Crystal & Space group & System & Method & Remark & Result & experimental value \\
\hline
Na$_3$ZnYSe$_4$ & P-43m & - & r2SCAN & doubtful & orientationally averaged effective hole mass (harmonic average) 1.406 mₑ & - \\
hexagonal ZnSe & - & under biaxial strain of +2% in the (0001) plane & Stillinger-Weber (force field) & - & energy difference ΔE with respect to the unstrained lattice 6.591 meV per atom; direction-averaged in-plane stress σ$_{ip}$ (positive for tension) 2.383 GPa & - \\
LaLuO$_3$ & P2$_1$/m & under biaxial strain of +1% in the (001) plane & PBEsol & doubtful & average electron effective mass 1.41 mₑ & - \\
Ba$_2$Hg$_3$As$_2$O$_2$ & I4/mmm & - & PBEsol & - & ΔH$_f$ -0.98 eV per atom & - \\
GeSi$_5$N$_8$ & Pm & under biaxial strain of -3.6% in the (100) plane & PBEsol & - & lowest zone-center optical phonon frequency (negative if imaginary) 141.6 cm⁻¹; average electronic part of the relative permittivity 4.404; long-wavelength refractive index n$_∞$ averaged over polarisation directions 2.099 & - \\
NbSiC$_2$ & P3m1 & - & LAK & - & ΔH$_f$ -0.08 eV per atom & - \\
PtAg & P-6m2 & +1.5% uniaxial strain along [0001] & PBE & - & electronic density of states near the Fermi level (within about 0.2 eV) 0.385 states/eV per atom; ⟨v$_F$⟩ 8.908 10⁵ m/s & - \\
GaAl$_2$P$_3$ & Cc & under biaxial strain of +1.2% in the (010) plane & PBE & - & orientationally averaged effective hole mass (harmonic average) 0.298 mₑ; energy difference ΔE with respect to the unstrained lattice 3.106 meV per atom; direction-averaged in-plane stress σ$_{ip}$ (positive for tension) 2.021 GPa & - \\
Cr2VAs2I2 & C2/m & +2% biaxial strain in the (001) plane, other dimensions held & SevenNet-0 (machine-learned potential) & - & energy difference ΔE with respect to the unstrained lattice 5.147 meV per atom; direction-averaged in-plane stress σ$_{ip}$ (positive for tension) 1.746 GPa & - \\
SiGe2N4 & I-42d & - & PBEsol & - & lowest zone-center optical phonon frequency (negative if imaginary) 168.5 cm⁻¹; average electronic part of the relative permittivity 5.361; long-wavelength refractive index n$_∞$ averaged over polarisation directions 2.315; optical anisotropy Δn (n$_e$ − n$_o$) -0.007 & - \\
InGa$_3$N$_3$Sb & Pmm2 & ε_[100] = +0.8%, uniaxial & PBE & - & electronic density of states near the Fermi level (within about 0.2 eV) 0.135 states/eV per atom; energy difference ΔE with respect to the unstrained lattice 0.328 meV per atom; uniaxial tensile stress (negative in compression) 0.857 GPa & - \\
matlockite (PbFCl) & - & under biaxial strain of -2.25% in the (001) plane & CHGNet 0.3.0 (machine-learned potential) & without LO-TO splitting & highest-frequency Γ mode without LO–TO splitting 342 cm⁻¹ & - \\
cubic BaCl$_2$ & Fm-3m & - & LDA & - & V/N 30.4 Å3/atom & volume 32.95 Å³/atom (diffraction) \\
KNbV$_2$O$_8$ & R-3 & - & r2SCAN & - & largest local spin magnetic moment μ$_{spin}$ 0.000 μB & - \\
InGa4As5 & R3m & at 2 GPa & PBEsol & - & cell length a 4.022 Å; unit cell dimension c 49.40 Å; density 5.531 g/cm³; mean nearest-neighbour distance 2.441 Å; shortest In–neighbor distance in the first coordination shell 2.540 Å; maximum first-shell bond length around indium 2.600 Å & - \\
MoNbRe$_2$ & C2/m & - & PBEsol & - & V/N 15.4 Å3/atom & - \\